Calculated properties

- BaFeSO (space group P2$_{1}$/m, monoclinic): PBEsol (remark: doubtful: it relaxed to a cell whose proportions differ from the given one's by over 8%) shear modulus (Hill average) 39.93 GPa, Young's modulus (Hill average) 99.88 GPa, highest zone-centre vibration of the computed cell 638.0 cm⁻¹, largest spin moment on one atom 2.662 μB, Poisson's ratio (Hill average) 0.251, longitudinal speed of sound in a polycrystal 4.690 km/s
- ZrCuAl$_{5}$ (space group P4/mmm, tetragonal): PET-OMAD-S (machine-learned potential) shear modulus (Hill average) 45.39 GPa, Young's modulus (Hill average) 117.7 GPa, elastic constant C11 163.5 GPa, elastic constant C12 42.68 GPa, elastic constant C13 78.80 GPa, elastic constant C33 141.2 GPa
- rock-salt GaN: r2SCAN shear modulus (Hill average) 159.7 GPa, Young's modulus (Hill average) 392.2 GPa, elastic constant C11 363.7 GPa, elastic constant C12 178.3 GPa, elastic constant C44 230.0 GPa, Poisson's ratio (Hill average) 0.228 [measured: GaN (P63mc): shear modulus 123 GPa (isotropic average of measured elastic constants), Young's modulus 295 GPa (nanoindentation), Poisson's ratio 0.23 (biaxial strain, survey of literature data, x-ray lattice strain)]
- CaMg2PAs (space group P3m1): PET-MAD-S 1.6 (machine-learned potential) shear modulus (Hill average) 42.94 GPa, Young's modulus (Hill average) 101.6 GPa, elastic constant C11 116.2 GPa, elastic constant C12 31.19 GPa, elastic constant C13 24.20 GPa, elastic constant C33 93.69 GPa
- CsRbPdH$_{4}$ (space group Pmmm, orthorhombic): N12 shear modulus (Hill average) 7.66 GPa, Young's modulus (Hill average) 19.08 GPa, Poisson's ratio (Hill average) 0.246, longitudinal speed of sound in a polycrystal 2.569 km/s, transverse speed of sound in a polycrystal 1.491 km/s
- NbAg$_{3}$ (space group P4/nmm, tetragonal): PET-OMat-S (machine-learned potential) shear modulus (Hill average) 21.21 GPa, Young's modulus (Hill average) 59.55 GPa, elastic constant C11 115.9 GPa, elastic constant C12 113.3 GPa, elastic constant C13 85.83 GPa, elastic constant C33 127.6 GPa
- ScHfNi (space group P4/nmm, tetragonal): PET-OMat-S (machine-learned potential) shear modulus (Hill average) 34.21 GPa, Young's modulus (Hill average) 91.43 GPa, elastic constant C11 132.7 GPa, elastic constant C12 63.47 GPa, elastic constant C13 72.44 GPa, elastic constant C33 162.6 GPa
- MgLa$_{2}$InN (space group P4/mmm, tetragonal): PET-OMat-S (machine-learned potential) shear modulus (Hill average) 40.39 GPa, Young's modulus (Hill average) 100.2 GPa, elastic constant C11 130.9 GPa, elastic constant C12 24.19 GPa, elastic constant C13 47.61 GPa, elastic constant C33 83.26 GPa
- CaScP (space group P4/nmm, tetragonal): PET-MAD-S 1.6 (machine-learned potential) shear modulus (Hill average) 47.50 GPa, Young's modulus (Hill average) 115.4 GPa, elastic constant C11 115.5 GPa, elastic constant C12 51.20 GPa, elastic constant C13 35.91 GPa, elastic constant C33 130.1 GPa
- ordered HgS$_{0.6}$Te$_{0.4}$ (space group I$\bar{4}$m2, tetragonal): Stillinger-Weber (force field) shear modulus (Hill average) 16.86 GPa, Young's modulus (Hill average) 45.78 GPa, elastic constant C11 70.99 GPa, elastic constant C12 39.08 GPa, elastic constant C13 47.38 GPa, elastic constant C33 74.47 GPa
- LiBa$_{2}$AgP$_{2}$ (space group P$\bar{6}$m2, hexagonal): PET-MAD-S 1.6 (machine-learned potential) shear modulus (Hill average) 33.63 GPa, Young's modulus (Hill average) 81.45 GPa, elastic constant C11 100.5 GPa, elastic constant C12 23.47 GPa, elastic constant C13 24.78 GPa, elastic constant C33 78.14 GPa
- Ga$_{2}$AlB$_{2}$N$_{5}$ (space group Cm, monoclinic): PBEsol shear modulus (Hill average) 140.3 GPa, Young's modulus (Hill average) 350.4 GPa, Poisson's ratio (Hill average) 0.249, Vickers hardness (empirical estimate) 21.18 GPa, longitudinal speed of sound in a polycrystal 9.277 km/s